LDA predicts that monoclinic CdGeBr$_{4}$ [C2/m, #12] (remark: doubtful: it includes the strain energy of another functional's geometry) has a formation energy per atom of -0.98 eV/atom.
r2SCAN gives La4ZrSc3Bi2Sb2 [C2] a formation energy per atom of -0.89 eV/atom.
Measurements on PdGa (P213) find a formation enthalpy of -143.2 kJ/mol (powder, direct synthesis calorimetry). N12 gives PdGa [P213] (remark: doubtful: it includes the strain energy of another functional's geometry) a formation energy per atom of -0.77 eV/atom.
r2SCAN gives triclinic FeMo$_{3}$S$_{4}$ [P$\bar{1}$, #2] a formation energy per atom of -0.73 eV/atom.
r2SCAN+D3(BJ)-ATM predicts that triclinic Ga$_{3}$In$_{3}$NP$_{4}$As [P1, #1] has a formation energy per atom of -0.37 eV/atom.
HSE06 predicts that orthorhombic Zn$_{6}$HfSc$_{5}$ [Cmmm, #65] (remark: doubtful: it includes the strain energy of another functional's geometry) has a formation energy per atom of -0.35 eV/atom.
HSE06 gives tetragonal Al$_{3}$Ni$_{3}$PtCo [P4mm, #99] (remark: doubtful: it includes the strain energy of another functional's geometry) a formation energy per atom of -0.50 eV/atom.
BLYP predicts that monoclinic Ge$_{5}$Si [P2$_{1}$, #4] (remark: doubtful: it includes the strain energy of another functional's geometry) has a formation energy per atom of 0.30 eV/atom.
r2SCAN gives orthorhombic AlPdAg$_{7}$ [Imm2, #44] a formation energy per atom of -0.07 eV/atom.
r2SCAN gives cubic CoRuMgSi [F$\bar{4}$3m, #216] a formation energy per atom of -0.30 eV/atom.
r2SCAN+SOC predicts that rhombohedral NbHf$_{2}$TiC$_{4}$ [R3m, #160] (remark: doubtful: it includes the strain energy of another functional's geometry) has a formation energy per atom of -1.00 eV/atom.
r2SCAN gives orthorhombic ZnMg$_{2}$SSe$_{2}$ [Cmc2$_{1}$, #36] a formation energy per atom of -1.31 eV/atom.
MACE-MPA-0 (machine-learned potential) predicts that hexagonal Hf$_{3}$O [P6$_{3}$22, #182] has a formation energy per atom of -1.45 eV/atom.
rev-vdW-DF2 predicts that an ultrathin sheet of monoclinic ZnPb$_{2}$O$_{2}$Cl$_{2}$ [C2/m, #12] (layer number N = 1) has a formation energy per atom of -1.34 eV/atom.
HSE06 gives monoclinic Ni$_{3}$CuCa$_{4}$Si$_{8}$ [C2/m, #12] a formation energy per atom of -0.48 eV/atom.
r2SCAN+D3(BJ)-ATM+SOC gives orthorhombic BiAsSe [Pnma, #62] (remark: doubtful: it includes the strain energy of another functional's geometry) a formation energy per atom of -0.13 eV/atom.